First-principles data

Within r2SCAN, Ga₃Cu₅La₂ (Pm) is found to have a cell volume per atom of 18 Å^3/atom.

BiYSe₃ (R3m) was studied in r2SCAN with spin-orbit coupling, where its VB-edge spin splitting Δv from r2SCAN equals 98 meV, its VBM k-linear spin-splitting strength (r2SCAN+SOC) equals 1.11 eV Å, its Rashba contribution to the spin texture at the valence band edge (r2SCAN) equals 100 %, its proportion of spin along one axis at the top of the valence band (r2SCAN meta-GGA) equals 50 % and its overall proportion of VBM spin polarization along one axis from r2SCAN equals 50 %.

BiMg2O2(AsO4) (Cmcm) was studied in r2SCAN, where its formation energy from the elements equals -2.1 eV atom⁻¹.

When MnSb2O6 (P321) is measured, the saturation moment per atom is 0.5444 μB (trigonal chiral layered, powder, in a saturating field, 2.4 K, pulsed-field magnetisation). manganese(II) antimonate (MnSb₂O₆) (P321) was studied in HSE06, where its net spin moment equals 0.0 μB per atom.